Computed values

When monoclinic Li2ScBiTe4 [P2/m] is calculated with rev-vdW-DF2, the V/N is 28.2 Å3/atom.
We ran EAM (force field) on monoclinic PtCu5 [P2/m] and found that its V/N is 11.7 Å3/atom.
We ran G0W0+BSE on monoclinic Ba2CdB2O6 [C2/m] and found that its n_BSE(589 nm) is 1.876.
When tetragonal BeCdGe2As4 [I-4] is calculated with DFT-r2SCAN (remark: without LO-TO splitting), the top zone-centre optical mode is 470 cm-1.
When trigonal Sn2SiS2Se4 [P3m1] (at p = 2 GPa) is calculated with rVV10, the calculated electronic band gap is 0.17 eV.
We ran AM05 on tetragonal La8AgAuAl2 [I4/mmm] (+1.5% shear, axes [100] and [001]) and found that its D(E) averaged from about 0.4 eV below to about 0.4 eV above EF is 1.076 states/eV per atom.
When hexagonal ScNi3B2 [P6/mmm] is calculated with DFT-HSE06, the D(E) averaged from about 0.4 eV below to about 0.4 eV above EF is 0.429 states/eV per atom and the highest zone-center phonon frequency of the computed cell is 673.7 cm-1.
When WSe3 [Pm-3m] (+0.8% biaxial strain in the (001) plane) is calculated with DFT-PBEsol (remark: doubtful), the lowest Γ-point phonon frequency excluding acoustic modes (imaginary reported as negative) is -63.31 cm-1.
We ran DFT-r2SCAN on tetragonal Os4Al3Si [P4/mmm] and found that its B0 is 269 GPa.
We ran DFT-PBEsol on tetragonal CaTiPt2Al [I-4m2] and found that its B0 is 119 GPa.
We ran DFT-r2SCAN on L12 Ni3Sn [Pm-3m] (+1.6% uniaxial strain along [001]) and found that its theoretical density is 9.706 g/cc, its ⟨dNN⟩ is 2.594 Å, its shortest Ni nearest-neighbour distance is 2.594 Å, its maximum first-shell Ni–neighbour separation r_max is 2.622 Å and its strain averaged over the two transverse directions is -0.530 %.
When monoclinic BaTiAs2O8 [C2/m] is calculated with DFT (LDA) (remark: doubtful: it includes the strain energy of another functional's geometry), the formation energy from the elements is -2.35 eV per atom.
When RbAlSe2 [R-3m] is calculated with BEEF-vdW, the hole effective mass (harmonic mean over directions) is 0.585 m_e, the G_Hill is 22.54 GPa, the E_VRH is 57.03 GPa, the second-order elastic constant C11 is 71.07 GPa and the second-order elastic constant C12 is 32.08 GPa.
We ran RS-DDH on alpha-Ga2O3 ([1-100] axis strained uniaxially by +4.5%) and found that its calculated electronic band gap is 5.01 eV. Experiment gives unstrained Ga2O3 (α, corundum, R-3c) a band gap of 5.1 eV.
We ran PET-MAD-S 1.6 (machine-learned potential) on cubic AgSeF6 [Fm-3m] and found that its formation energy from the elements is -1.54 eV per atom.
When cubic Tl4SbBi3 [P-43m] is calculated with DFT (LDA), the V/N is 37.6 Å3/atom.
We ran B1WC on trigonal InGaN2 [P3m1] (at p = 3 GPa) and found that its calculated electronic band gap is 1.54 eV. Measurements on In0.5Ga0.5N (alloy, wurtzite, P63mc) find a band gap of 1.75 eV (film, 295 K, optical absorption).
When rhombohedral Li2AgInCl6 [R3] is calculated with optB88-vdW, the V/N is 21.9 Å3/atom.
When tetragonal ZrRuZn2 [P4/mmm] (at the lattice parameters of ZrRuAu2) is calculated with DFT-r2SCAN, the D(E) averaged from about 0.2 eV below to about 0.2 eV above EF is 0.651 states/eV per atom, the Drude plasma energy ħω_p averaged over directions is 5.590 eV, the basal-plane Drude plasma energy ħω_p is 5.980 eV, the intraband plasma frequency ωp (E ∥ c) is 4.713 eV, the bulk resistivity × MFP, directional mean is 9.350 10⁻¹⁶ Ω m² and the in-plane ρλ product is 8.171 10⁻¹⁶ Ω m².
When tetragonal K4GaBr5 [I4] is calculated with DFT-r2SCAN, the lowest Γ-point phonon frequency excluding acoustic modes (imaginary reported as negative) is 38.80 cm-1, the mean electronic dielectric constant ε∞ is 2.865, the orientationally averaged refractive index in the long-wavelength limit is 1.693 and the signed birefringence (nε − nω) is 0.013.
When AlB2-type HfB2 [P6/mmm] (+1% uniaxial strain along [1-100]) is calculated with SOGGA, the lowest Γ-point phonon frequency excluding acoustic modes (imaginary reported as negative) is 452.7 cm-1.
We ran DFT-HSE06 on monoclinic SrCa4O5 [C2/m] (-0.8% (001) biaxial strain) and found that its calculated direct gap Eg,dir is 5.449 eV.
When tetragonal MgIn2Se4 [P-42m] is calculated with DFT-PBEsol (remark: without LO-TO splitting), the top zone-centre optical mode is 291 cm-1.
We ran DFT-HSE06 on tetragonal MgLaIrGe2 [I-4m2] and found that its formation energy from the elements is -0.75 eV per atom.
When rhombohedral Mg3Cu3Ge [R-3m] is calculated with mBEEF, the D(E) averaged from about 0.2 eV below to about 0.2 eV above EF is 0.321 states/eV per atom.
When orthorhombic Ir3Ga2B [Pmm2] is calculated with DFT-HSE06, the V/N is 13.1 Å3/atom.
When orthorhombic SrMgSe4 [I222] is calculated with MACE-MPA-0 (machine-learned potential), the V/N is 26.7 Å3/atom.
When CaIrO3-type MgGeO3 (-1% (100) biaxial strain) is calculated with vdW-DF2, the calculated electronic band gap is 2.88 eV. When unstrained MgGeO3 (Pbca) is measured, the optical gap is 5.68 eV (polycrystal, 295 K, diffuse reflectance).
When monoclinic Sr2BiNbO6 [C2/m] (at the lattice parameters of Ba2BiNbO6) is calculated with DFT-HSE06, the ⟨dNN⟩ is 2.162 Å and the average distance from the Sr site to its 5 nearest neighbors is 2.632 Å.
When tetragonal MgTiPt6 [P4/mmm] is calculated with SevenNet-0 (machine-learned potential), the V/N is 15.5 Å3/atom.
When orthorhombic CdZn3STe3 [Amm2] is calculated with DFT-HSE06, the formation energy from the elements is -0.65 eV per atom.
When rhombohedral Rb3Al2GaBi3H3 [R3] is calculated with evGW@r²SCAN, the calculated electronic band gap is 1.12 eV.